* MnCd4Se4Te (space group I-4): HISS calculated largest gap near E_F 1.865 eV, calculated occupied-unoccupied gap 1.865 eV, largest single-site spin moment (m_max) 4.579 μ_B
* AlNiLa3S7 (space group P6_3), P substitutional on S (PS) (site 3 of 3), 1/28 substitution: HSE06 (remark: not the ground state) calculated largest gap near E_F 1.412 eV, calculated occupied-unoccupied gap 1.412 eV, net magnetic moment of the simulation cell (spin only) 9 μ_B, largest single-site spin moment (m_max) 1.558 μ_B
* SrB2MnO6 (space group R-3), neutral Sr monovacancy (VSr), 40-atom supercell: DSH calculated largest gap near E_F 2.635 eV, calculated occupied-unoccupied gap 0.065 eV, net magnetic moment of the simulation cell (spin only) 10 μ_B, largest single-site spin moment (m_max) 3.087 μ_B
* tritin tetroxide (Sn3O4) (space group P2_1/c), Tl substitutional on Sn (TlSn) (3-fold site), 1/12 substitution: BEEF-vdW calculated largest gap near E_F 1.664 eV, calculated occupied-unoccupied gap 0.000 eV; vs experiment: Sn3O4 (P21/c): band gap = 2.61 eV (nanostructure, diffuse reflectance)
* CuMgKS2 (space group P-1): r²SCAN calculated largest gap near E_F 2.784 eV, calculated occupied-unoccupied gap 2.784 eV
* InAl7N8 (space group Pm), P substituting for N (site 2 of 8), 1 in 16: r²SCAN calculated largest gap near E_F 2.414 eV, calculated occupied-unoccupied gap 2.414 eV
* RhSbSe (space group P2_13), Sn substitutional on Sb (SnSb), 1/16 substitution: r²SCAN calculated largest gap near E_F 0.790 eV, calculated occupied-unoccupied gap 0.000 eV
* Ga4In3P7 (space group R3m), Al substitutional on Ga (AlGa) (site 4 of 4), 1/12 substitution: HSEsol calculated largest gap near E_F 1.587 eV, calculated occupied-unoccupied gap 1.587 eV
* CuPtF6 (space group P-1), V substituting for Pt, 1 in 6: GGA-PBEsol (remark: doubtful) calculated largest gap near E_F 0.606 eV
* Al2CdTe4 (space group P-42m): HSE12s calculated largest gap near E_F 2.230 eV, calculated occupied-unoccupied gap 2.230 eV
* oxide argyrodite Li6PO5Br, neutral O monovacancy (VO) (6-fold site), 52-atom supercell: HISS calculated largest gap near E_F 4.656 eV, calculated occupied-unoccupied gap 3.557 eV
* K16Au4TeCl11 (space group I4/mmm): LDA calculated largest gap near E_F 2.780 eV, calculated occupied-unoccupied gap 0.000 eV
* majindeite (Mo3Mg2O8): HSE06 (remark: doubtful: a label or description may not fit the structure that was computed) calculated largest gap near E_F 1.927 eV, calculated occupied-unoccupied gap 1.927 eV
* CaSnO3 (space group R-3), Te substituting for Sn, 1 in 6: HSE06 calculated largest gap near E_F 2.659 eV, calculated occupied-unoccupied gap 2.659 eV; vs experiment: undoped CaSnO3 (R-3): band gap = 4.4 eV (powder, optical absorption)
* Ga2InP3 (space group R3): HSE06 calculated largest gap near E_F 1.792 eV, calculated occupied-unoccupied gap 1.792 eV
* low quartz (silica), Sb substitutional on Si (SbSi), 16.7% Sb doping: LDA calculated largest gap near E_F 2.889 eV, calculated occupied-unoccupied gap 0.088 eV; vs experiment: undoped SiO2 (quartz, P3121): band gap = 9.0 eV (approximate)
* GaIn4BAs6 (space group P1), Al substitutional on B (AlB), 1/4 substitution: M05-2X calculated largest gap near E_F 2.827 eV, calculated occupied-unoccupied gap 2.827 eV
* ZnCuCsSe2 (space group Cmme): GGA-PBEsol calculated largest gap near E_F 1.875 eV, calculated occupied-unoccupied gap 1.875 eV
* Si13C (space group Imm2), neutral antisite C on the Si sublattice (CSi) (site 3 of 7), 28-atom supercell: HSE06 calculated largest gap near E_F 0.585 eV, calculated occupied-unoccupied gap 0.585 eV
* TiAg2K2Se4 (space group C222), neutral Ti monovacancy (VTi), 36-atom supercell: r2SCAN+rVV10 (remark: doubtful: the moment doesn't fit the electron count, so bands are partly filled on this k-mesh) calculated largest gap near E_F 1.242 eV, calculated occupied-unoccupied gap 0.000 eV
* GaScMgS4 (space group Imma): vdW-DF2 calculated largest gap near E_F 0.480 eV, calculated occupied-unoccupied gap 0.480 eV
* ordered Mg0.25Hg0.25Zn0.5Te (space group P3m1), neutral antisite Zn on the Hg sublattice (ZnHg), 32-atom supercell: LDA (remark: doubtful: the cell isn't fully relaxed) calculated largest gap near E_F 0.716 eV, calculated occupied-unoccupied gap 0.716 eV
* MnRbI3 (space group P6_3/mmc), Al substitutional on Mn (AlMn), 1/6 substitution: HSE06 calculated largest gap near E_F 1.885 eV, calculated occupied-unoccupied gap 0.910 eV, net magnetic moment of the simulation cell (spin only) 4 μ_B, largest single-site spin moment (m_max) 4.530 μ_B
* LiAg3Cl4 (space group I-42m), S substituting for Cl, 12.5% S: HSE06 calculated largest gap near E_F 2.746 eV, calculated occupied-unoccupied gap 0.000 eV